When B (R-3m) at ambient pressure is measured, the volume is 7.32 Å³/atom (diffraction). According to DFT-PBEsol, α-boron (at a pressure of 10 GPa) has an average volume per atom of 6.9 Å³/atom.
Experimentally, unstrained SnTe (Fm-3m) has a volume of 31.55 Å³/atom (diffraction). According to DFT (r2SCAN), rock salt tin telluride (+1% equibiaxial strain in (111)) has an average volume per atom of 32.7 Å³/atom.
At the PET-OMAD-S (machine-learned potential) level, ordered MgS₀.₂₅Se₀.₇₅ (#221) (uniaxial strain ∥ [110]: +0.8%) shows an average volume per atom of 19.6 Å³/atom.
According to DFT (LDA), Sc2InYN4 (Cmmm) has an average volume per atom of 12.0 Å³/atom.
According to hybrid DFT (HSE06), CaMgBi (I4/mmm) has an average volume per atom of 28.3 Å³/atom.
According to r2SCAN+D3(BJ), AlLiO₄Zn₂ (#121) has an average volume per atom of 10.8 Å³/atom.
At the hybrid DFT (HSE06) level, Sc2HfGaC (P4/mmm) shows an average volume per atom of 17.6 Å³/atom.
According to DFT (r2SCAN), As₆In₇P (#160) (uniaxial strain ∥ [11-20]: -2%) has an average volume per atom of 27.8 Å³/atom.
At the DFT-PBEsol level, HgLaSiZn₂ (#107) shows an average volume per atom of 19.7 Å³/atom.
According to MACE-MPA-0 (machine-learned potential), GaIn₂N₅Sc₂ (#166) has an average volume per atom of 11.7 Å³/atom.
According to r2SCAN+SOC, GaY₃Zn₂ (#164) has an average volume per atom of 22.7 Å³/atom.
According to DFT-PBEsol, Cs₂H₆NaSc (#225) has an average volume per atom of 17.5 Å³/atom.
At the PET-MAD-S 1.6 (machine-learned potential) level, ordered Hf₀.₅Ti₀.₅Zn (#99) shows an average volume per atom of 16.8 Å³/atom.
According to DFT (r2SCAN), Zn2Hg3STe4 (Cm) has an average volume per atom of 30.5 Å³/atom.
At the MS0 level, CdHgS₄Zn₂ (#8) (at a pressure of 2 GPa) shows an average volume per atom of 22.0 Å³/atom.
At the AM05 level, NbSi₂W (#99) shows an average volume per atom of 14.5 Å³/atom.
In experiments on unstrained Al2O3 (C2/m), the volume is 9.37 Å³/atom (diffraction). According to DFT (LDA), θ-Al2O3 (C2/m) (+2% biaxial strain in the (001) plane) has an average volume per atom of 9.5 Å³/atom.
According to DFT-PBEsol, VFeRhPt (Pmmm) (-0.5% uniaxial strain along [001]) (remark: doubtful) has an average volume per atom of 13.1 Å³/atom.
According to DFT (LDA), CoLa₂NiSe₆ (#148) has an average volume per atom of 20.3 Å³/atom.
According to r2SCAN-L, Ag₂CaIn (#225) (at a pressure of 3 GPa) has an average volume per atom of 20.8 Å³/atom.
According to PET-OMAD-S (machine-learned potential), NSn₂Y₄ (#139) has an average volume per atom of 24.3 Å³/atom.
At the PET-OMAD-S (machine-learned potential) level, Ag₂Al₂SSe₃ (#5) shows an average volume per atom of 23.1 Å³/atom.
At the DFT (r2SCAN) level, CoCu₂NiRu₂Ti₆ (#107) shows an average volume per atom of 13.9 Å³/atom.
At the DFT-PBEsol level, Cu₂Ge₂Sr (#139) shows an average volume per atom of 18.0 Å³/atom.
According to PET-OMAD-S (machine-learned potential), HfP₂V₃ (#107) (-1.5% equibiaxial strain in (110)) has an average volume per atom of 13.3 Å³/atom.
According to hybrid DFT (HSE06), CCuS₂W₂ (#156) has an average volume per atom of 14.2 Å³/atom.
According to MACE-MPA-0 (machine-learned potential), CuInPd (#12) has an average volume per atom of 16.2 Å³/atom.
At the DFT (r2SCAN) level, Cu₃Ir₄Si₂ (#164) shows an average volume per atom of 12.7 Å³/atom.
According to r2SCAN+rVV10, MoNiTa₂ (#123) has an average volume per atom of 15.4 Å³/atom.
At the MACE-MPA-0 (machine-learned potential) level, Cd₃O₂Te₄Zn₃ (#8) shows an average volume per atom of 26.6 Å³/atom.
At the hybrid DFT (HSE06) level, ordered Mg₀.₅Cd₀.₅Se (#115) shows an average volume per atom of 27.7 Å³/atom.
At the OFR2 level, CsLi₂RbS₂ (#99) shows an average volume per atom of 24.0 Å³/atom.